Q: What does PBEsol give for BaCu2O4 (space group I41/a)?
A: The V/N is 13.1 Å^3/atom.

Task: estimate the LDA result for Na₂LaTlI₆ (space group R3) (pressure: 2 GPa).
Answer: calculated electronic band gap 2.77 eV

Task: estimate the r2SCAN result for CaLa₂AgAl₃Ge₂ (space group Amm2).
Answer: ΔE_f -0.61 eV/atom

Q: What does r²SCAN+SOC give for NaSrAs (space group F-43m)?
A: The V/N is 31.1 Å^3/atom.
Measurements on NaSrAs (P-62m) find a volume of 27.04 Å³/atom (diffraction).

Task: estimate the SOGGA result for AgCdGaTe3 (space group P1).
Answer: V/N 30.9 Å^3/atom

Q: What does HSE06 give for Sr₂HgGe (space group Fm-3m)?
A: The calculated electronic band gap is 0.30 eV.

Task: estimate the mBJ result for LiCo₂GaSe₄ (space group I-42m).
Answer: total magnetic moment per atom 0.00 μB per atom

Q: What does PBEsol+SOC give for CoGe (space group Pnma)?
A: The electronic density of states near the Fermi level (within about 0.4 eV) is 0.832 states/eV per atom.

Task: estimate the HSE06+D3 result for Ca₂Ga₂Se₅ (space group P-3m1) (lattice parameters set to Ca₂Al₂Se₅ values).
Answer: calculated electronic band gap 0.91 eV

Task: estimate the PBEsol result for Sc₃Cu₄Si₂ (space group P-62m) (lattice parameters set to Sc₃Zn₄Si₂ values).
Answer: resistivity ρ at 300 K 27.3 micro-ohm cm

Q: What does r2SCAN give for Sn₇Ge₄Si (space group P3m1) (+0.8% equibiaxial strain in (0001))?
A: The electronic density of states near the Fermi level (within about 0.4 eV) is 0.092 states/eV per atom, the strain energy E_s is 1.311 meV/atom and the average of the two in-plane principal stresses (tension taken as positive) is 0.860 GPa.

Q: What does r2SCAN give for HfZrZnIn (space group I4/mmm) (pressure: 15 GPa)?
A: The unit-cell parameter a is 4.165 Å, the cell length c is 16.34 Å, the calculated density is 10.54 g/cm³ and the nearest-neighbor distance averaged over all atoms is 2.823 Å.

Task: estimate the r²SCAN+SOC result for ordered Sn₀.₁₂₅Si₀.₃₇₅Ge₀.₅ (space group P-43m).
Answer: enthalpy of mixing ΔH_mix from the F-43m end members SiGe and SnGe 41.60 meV/atom

Task: estimate the LDA result for ordered Si₀.₅Sn₀.₅ (space group P-6m2) (pressure: 3 GPa).
Answer: V/N 25.1 Å^3/atom

Q: What does PET-OMAD-S (machine-learned potential) give for Cs₂KIrBr₆ (space group Fm-3m)?
A: The aggregate compressional wave velocity V_P is 2.464 km/s, the polycrystalline transverse sound velocity is 1.285 km/s and the Debye temperature from elastic wave velocities is 132.1 K.

Task: estimate the LDA result for Na₂S₅ (space group C2/m) (remark: doubtful: it includes the strain energy of another functional's geometry).
Answer: ΔE_f -0.57 eV/atom
Experiment gives Na2S5 (Pnma) a formation enthalpy of -410 kJ/mol, or -0.61 eV/atom (298.15 K).

Task: estimate the PET-OMAD-S (machine-learned potential) result for Ca4GeS5 (space group I4).
Answer: lowest ω_opt(Γ) (< 0 if imaginary) 81.59 cm⁻¹, mean κ_lat (T = 300 K) 3.497 W/mK, in-plane (⊥ c) lattice thermal conductivity at 300 K 3.385 W/mK, c-axis lattice thermal conductivity at 300 K 3.721 W/mK and directionally averaged lattice thermal conductivity at 300 K without isotope scattering 3.525 W/mK

Q: What does LAK give for ordered W₀.₅Mo₀.₅Ru₂Ir (space group Amm2)?
A: The electronic density of states near the Fermi level (within about 0.2 eV) is 0.564 states/eV per atom.

Task: estimate the HSE06+D3(BJ) result for BaSe₂O₆ (space group R3).
Answer: calculated electronic band gap 4.42 eV

Q: What does MS1 give for Na3Sc2AlSb3H3 (space group R3)?
A: The ΔE_f is -0.38 eV/atom.

Task: estimate the LDA result for MgZrZn (space group P4/nmm) (+2.4% equibiaxial strain in (001)) (remark: doubtful).
Answer: strain energy E_s 6.504 meV/atom

Q: What does PBEsol give for AuZn5 (space group P-62m) (at 10 GPa)?
A: The lowest ω_opt(Γ) (< 0 if imaginary) is 104.5 cm⁻¹.

Task: estimate the optPBE-vdW result for Bi₂STeBr₂ (space group P3m1).
Answer: ΔE_f -0.68 eV/atom

Q: What does WC give for NbV2 (space group I41/amd)?
A: The electronic density of states near the Fermi level (within about 0.4 eV) is 1.319 states/eV per atom.

Q: What does r2SCAN give for fcc Pt?
A: The resistivity ρ at 300 K is 10.1 micro-ohm cm.
Experimentally, Pt (Fm-3m) has a resistivity of 9.81 μΩ cm (bulk).

Q: What does HSE06 give for Ga₂GeSe (space group I-42d) (pressure: 8 GPa)?
A: The V/N is 21.6 Å^3/atom.

Q: What does LDA give for VPd (space group Pmma)?
A: The V/N is 13.3 Å^3/atom.

Q: What does r2SCAN give for SrPtPb₃ (space group I4mm) (pressure: 5 GPa)?
A: The unit-cell parameter a is 4.845 Å, the cell length c is 11.59 Å, the calculated density is 11.04 g/cm³, the nearest-neighbor distance averaged over all atoms is 2.847 Å and the average distance from the Pb site to its first coordination shell is 2.949 Å.

Task: estimate the PET-OMat-S (machine-learned potential) result for AuAg₄ (space group I4/m) (pressure: 5 GPa).
Answer: lowest ω_opt(Γ) (< 0 if imaginary) 90.74 cm⁻¹

Task: estimate the HSE12s result for Ti₂TaCu₃ (space group Pmmm) (lattice parameters set to Ti₂TaAl₃ values).
Answer: calculated electronic band gap 0.00 eV

Task: estimate the MACE-MPA-0 (machine-learned potential) result for Ni₂AgZn (space group P4/mmm) (remark: doubtful: it relaxed to a cell whose proportions differ from the given one's by over 8%).
Answer: lowest ω_opt(Γ) (< 0 if imaginary) 105.5 cm⁻¹

Task: estimate the PBEsol result for Ta₂AgCu₅ (space group P4/mmm).
Answer: electronic density of states near the Fermi level (within about 0.2 eV) 0.361 states/eV per atom, modulus of rigidity (Hill average) 60.16 GPa, Young's modulus E in the Hill approximation 163.3 GPa, second-order elastic constant C11 317.4 GPa, second-order elastic constant C12 76.67 GPa and second-order elastic constant C13 175.9 GPa